First-principles data

| Crystal | Space group | Case | Functional | Result | measured |
|---|---|---|---|---|---|
| Mg8GaTe6Se3 | P1 | - | G0W0 with spin-orbit coupling | calculated band gap Eg 1.57 eV | - |
| rhenium cobalt phosphide ReCoP | #62 | (210) slab | DFT-r2SCAN | work function 4.66 eV | - |
| L12 ZrIr3 | #221 | - | DFT-r2SCAN | V/N 15.5 Å³/atom | volume = 15.29 Å³/atom (diffraction) |
| calcium tin ruthenium oxide Ca15Sn16RuO48 | #146 | - | B3LYP | E_f -2.30 eV per atom | - |
| boron oxide-II(010) | - | - | DFT-r2SCAN | surface energy σ 0.63 J m⁻² | B2O3 (phase not stated): mean surface energy = 0.096 J/m² (solid) |
| barium hexafluorosilicate (BaSiF6) | #166 | fluorine-site vacancy (V(F)) | the study of a defect in DD-RSH-CAM (with r2SCAN's lattice and size correction) | anion vacancy donor level below the conduction band minimum (DD-RSH-CAM) 4.41 eV; EA − E_VBM of the defect (DD-RSH-CAM) 10.70 eV; distance of the deepest charge transition level from the closer band edge, calculated with DD-RSH-CAM 4.41 eV | - |
| Si3As2O9 | #217 | - | DFT-r2SCAN | E_f -2.38 eV per atom | - |
| CsAlGeO4 | #4 | - | DFT-r2SCAN | V/N 17.3 Å³/atom | - |
| In8SeS5Cl6 | #8 | - | an optimally tuned hybrid with spin-orbit coupling | calculated band gap Eg 3.05 eV | - |
| Be4SeS3 | P63mc | P on S's site | r2SCAN, against HSE06's band edges | acceptor level above the VBM 1.34 eV; depth ΔE of the deepest defect level from the closer of Ec and Ev 1.34 eV; acceptor-related emission peak energy 2.63 eV; classical energy barrier to non-radiative capture at the defect 3.62 eV | - |
| lithium barium aluminum nitride LiBaAl3N4 | #88 | - | DFT-r2SCAN | shear elastic modulus 98 GPa; Young's modulus (Y) 237 GPa | - |
| potassium molybdenum oxide K3MoO5 | #140 | - | r2SCAN+U | crystal density 3.00 g/cm³; energy above the lowest-energy combination of other phases 95 meV/atom | - |
| Cu5HgV2O12 | Pnn2 | - | DFT-r2SCAN | calculated band gap Eg 0.13 eV | - |
| Sr4Ce4O11(O2) | #1 | - | DFT-r2SCAN | compression modulus 119 GPa | - |
| ordered MgIn0.2Al1.8Te4(-243) | #1 | - | r2SCAN+rVV10 | surface energy σ 0.56 J m⁻² | - |
| WTeO6 | #164 | - | r2SCAN+U | E_f -1.59 eV per atom | - |
| lanthanum bismuth aluminum oxide LaBiAl2O6 | #36 | (021) slab | DFT-r2SCAN | surface energy σ 1.19 J m⁻² | - |
| potassium nickel carbide K2NiC2 | #164 | - | r2SCAN+rVV10 | compression modulus 41 GPa | - |
| MgAlTe2I(107) | #122 | - | r2SCAN+rVV10 | surface energy σ 0.45 J m⁻² | - |
| Bi2Co2O7 | Fd-3m | - | DFT-r2SCAN | calculated band gap Eg 0.12 eV | - |
| Zr2TiNi2 | Pnnm | (100) surface, no spin | DFT-r2SCAN | surface energy σ 1.87 J m⁻² | - |
| Ga3Al2O6(AsO4) | #12 | - | r2SCAN+rVV10 | electron effective mass 0.38 m_0 | - |
| cesium silver iodide CsAg2I3 | #62 | - | DFT-r2SCAN | E_f -0.82 eV per atom | - |
| PbMg4Zn14Sn3Te2O32 | #5 | substitutional lithium impurity at the zinc site (Li(Zn)) | r2SCAN, against HSE06's band edges | acceptor level above the VBM 1.15 eV; depth ΔE of the deepest defect level from the closer of Ec and Ev 1.15 eV | - |